Simulation summary

At the DFT-LDA level, sulfur on the nitrogen site (site 1 of 2) in BN (space group P-6m2) (on 1 of 18 sublattice sites) shows a computed largest Eg near the Fermi energy of 3.560 eV and a computed energy separation between the highest filled and lowest empty states of 0.000 eV. Experiment gives undoped BN (P-6m2) an optical gap of 6.04 eV (deep-UV cryogenic micro-photoluminescence of the exciton).
At the r²SCAN+D3(BJ) level, GeSSe (space group P3m1) (remark: doubtful: the k-points may have missed a band edge, or a crossing of bands) shows a computed largest Eg near the Fermi energy of 0.315 eV and a computed energy separation between the highest filled and lowest empty states of 0.315 eV.
According to PBE0@PBE, ilmenite-type LiNbO3 (space group R-3) has a computed largest Eg near the Fermi energy of 6.630 eV and a computed energy separation between the highest filled and lowest empty states of 6.630 eV. In the lab, LiNbO3 (R3c) shows an optical gap of 3.7 eV (single crystal).
According to r²SCANh, HfTi3O8 (space group Cmmm) has a computed largest Eg near the Fermi energy of 3.226 eV and a computed energy separation between the highest filled and lowest empty states of 3.226 eV.
According to r²SCAN, nitrogen on the carbon site in monoclinic CaC2-II (on 1 of 16 sublattice sites) has a computed largest Eg near the Fermi energy of 1.974 eV and a computed energy separation between the highest filled and lowest empty states of 0.000 eV.
According to GGA-PBE, W3MoSe8 (space group P-6m2) has a computed largest Eg near the Fermi energy of 0.914 eV and a computed energy separation between the highest filled and lowest empty states of 0.914 eV.
At the HSE06@PBE level, a neutral aluminum self-interstitial in Al4GeO8 (space group C2/m) (periodic cell with 26 atoms) shows a computed largest Eg near the Fermi energy of 2.759 eV, a computed energy separation between the highest filled and lowest empty states of 1.242 eV, a net spin magnetisation per cell of 1 Bohr magnetons and a maximum site-projected spin moment of 0.160 Bohr magnetons.
According to HSE06@PBE, a neutral Te-on-Se antisite in Zn4TeSe3 (space group P-43m) (32-atom cell) has a computed largest Eg near the Fermi energy of 1.830 eV and a computed energy separation between the highest filled and lowest empty states of 1.830 eV.
According to HSE06@PBE, arsenic on the sulfur site in MgCdSSe (space group R3m) (on 1 of 7 sublattice sites) has a computed largest Eg near the Fermi energy of 1.194 eV, a computed energy separation between the highest filled and lowest empty states of 0.808 eV, a net spin magnetisation per cell of 1 Bohr magnetons and a maximum site-projected spin moment of 0.229 Bohr magnetons.
At the PBE0 level, TaRuSb (space group F-43m) shows a computed largest Eg near the Fermi energy of 1.976 eV and a computed energy separation between the highest filled and lowest empty states of 1.976 eV.
According to r²SCAN, tellurium on the chlorine site in novgorodovaite (CaCH2O3Cl) (on 1 of 4 sublattice sites) has a computed largest Eg near the Fermi energy of 2.002 eV and a computed energy separation between the highest filled and lowest empty states of 0.673 eV.
According to HSEsol, nitrogen on the oxygen site (site 2 of 2) in Mg2SiO4 (space group P-3m1) (on 1 of 24 sublattice sites) has a computed largest Eg near the Fermi energy of 2.948 eV, a computed energy separation between the highest filled and lowest empty states of 2.749 eV, a net spin magnetisation per cell of 1 Bohr magnetons and a maximum site-projected spin moment of 0.533 Bohr magnetons. In the lab, undoped Mg2SiO4 (forsterite, Pnma) shows a band gap of 8.7 eV (300 K, normal-incidence specular reflectance).
At the r²SCAN+D3(BJ) level, Sn substituting for Sb in paraelectric SbSI (space group Pnma) (1 in 8) shows a computed largest Eg near the Fermi energy of 1.119 eV and a computed energy separation between the highest filled and lowest empty states of 0.149 eV. Experimentally, undoped SbSI (paraelectric orthorhombic Pnma) has a band gap of 1.89 eV (single crystal, 300 K, optical absorption spectroscopy).
At the HSE level, HfZrS4 (space group P-3m1) (biaxially strained by +1.5% in the (0001) plane) shows a computed largest Eg near the Fermi energy of 1.560 eV and a computed energy separation between the highest filled and lowest empty states of 1.560 eV.
According to GGA-PBEsol, zincblende BeSe (space group F-43m) has a computed largest Eg near the Fermi energy of 2.471 eV and a computed energy separation between the highest filled and lowest empty states of 2.471 eV. As measured, it has a band gap of 4.0 eV.
According to HSE, orthorhombic SiSe2 (biaxially strained by +1% in the (100) plane) has a computed largest Eg near the Fermi energy of 2.464 eV and a computed energy separation between the highest filled and lowest empty states of 2.464 eV. When unstrained SiSe2 (phase not stated) is measured, the band gap is 2.4 eV.
At the HSE03 level, a neutral chlorine self-interstitial in Cs3RbCl4 (space group Cmmm) (periodic cell with 32 atoms) shows a computed largest Eg near the Fermi energy of 3.481 eV, a computed energy separation between the highest filled and lowest empty states of 1.726 eV, a net spin magnetisation per cell of 1 Bohr magnetons and a maximum site-projected spin moment of 0.420 Bohr magnetons.
At the GGA-PBEsol level, Be4TeO7 (space group F-43m) shows a computed largest Eg near the Fermi energy of 2.119 eV and a computed energy separation between the highest filled and lowest empty states of 1.412 eV.
According to GGA-PBE, zirconium on the tantalum site in LiNbO3-type LiTaO3 (on 1 of 8 sublattice sites) has a computed largest Eg near the Fermi energy of 3.755 eV and a computed energy separation between the highest filled and lowest empty states of 0.000 eV. As measured, undoped LiTaO3 (R3c) has a band gap of 4.7 eV.
According to GGA-PBEsol, a neutral O vacancy (site 2 of 4) in MgZn3O4 (space group P3m1) (32-atom cell) has a computed largest Eg near the Fermi energy of 1.111 eV and a computed energy separation between the highest filled and lowest empty states of 1.111 eV. In the lab, Mg0.25Zn0.75O (alloy, wurtzite, P63mc) shows a band gap of 3.8 eV (film, 300 K, optical absorption).
According to HSE03, the neutral nitrogen vacancy (next to 3 Al and 3 Sc) in ScInAlN3 (space group P3m1) (periodic cell with 24 atoms) has a computed largest Eg near the Fermi energy of 1.234 eV and a computed energy separation between the highest filled and lowest empty states of 0.000 eV.
According to GGA-PBE, the neutral potassium vacancy in KInS2 (space group R-3m) (periodic cell with 28 atoms) has a computed largest Eg near the Fermi energy of 1.928 eV and a computed energy separation between the highest filled and lowest empty states of 0.000 eV.
At the HSE06@PBE level, InAlN2 (space group P3m1) shows a computed largest Eg near the Fermi energy of 2.058 eV and a computed energy separation between the highest filled and lowest empty states of 2.058 eV. In experiments on Al0.5In0.5N (alloy, wurtzite, P63mc), the optical gap is 2.56 eV (film, sputtered on sapphire, degenerate n-type 10^20-10^21 cm-3, Burstein-Moss shifted).
At the PBEsol0 level, Mg3ZnO4 (space group P4/mmm) shows a computed largest Eg near the Fermi energy of 4.931 eV and a computed energy separation between the highest filled and lowest empty states of 4.931 eV.
At the HSE level, the neutral cadmium vacancy (site 1 of 2) in Cd2TiSnO6 (space group R3) (periodic cell with 40 atoms) shows a computed largest Eg near the Fermi energy of 2.715 eV, a computed energy separation between the highest filled and lowest empty states of 0.238 eV, a net spin magnetisation per cell of 2 Bohr magnetons and a maximum site-projected spin moment of 0.432 Bohr magnetons.
According to SCAN, the neutral aluminum vacancy (next to 4 P) in Al4P3As (space group Amm2) (-1.2% biaxial strain in the (001) plane, 32-atom supercell) (remark: doubtful: the moment doesn't fit the electron count, so bands are partly filled on this k-mesh) has a computed largest Eg near the Fermi energy of 1.013 eV and a computed energy separation between the highest filled and lowest empty states of 0.000 eV.
According to r²SCAN+rVV10, delafossite CuInO2 has a computed largest Eg near the Fermi energy of 0.703 eV and a computed energy separation between the highest filled and lowest empty states of 0.703 eV.
According to GGA-PBEsol, a neutral phosphorus-on-aluminum antisite in wurtzite AlP (space group P63mc) (periodic cell with 48 atoms) has a computed largest Eg near the Fermi energy of 0.900 eV and a computed energy separation between the highest filled and lowest empty states of 0.650 eV. Experiment gives undoped AlP (zincblende, F-43m) a band gap of 2.45 eV (298 K, indirect).
According to SCAN, Ge5Si7 (space group Cm) has a computed largest Eg near the Fermi energy of 0.733 eV and a computed energy separation between the highest filled and lowest empty states of 0.733 eV.
According to HSEsol, ZnAlInSe4 (space group I-4) has a computed largest Eg near the Fermi energy of 2.502 eV and a computed energy separation between the highest filled and lowest empty states of 2.502 eV.
At the r²SCAN level, 4H-SiC (space group P63mc) shows a computed largest Eg near the Fermi energy of 2.608 eV and a computed energy separation between the highest filled and lowest empty states of 2.608 eV. Experimentally, it has a band gap of 3.2 eV (4H, indirect).
At the PW91 level, N substituting for O in anatase TiO2 (space group I41/amd) (under +2.4% of biaxial strain in the (001) plane, 25% N) shows a computed largest Eg near the Fermi energy of 0.806 eV and a computed energy separation between the highest filled and lowest empty states of 0.000 eV. In experiments on undoped TiO2 (anatase, I41/amd), the band gap is 3.2 eV.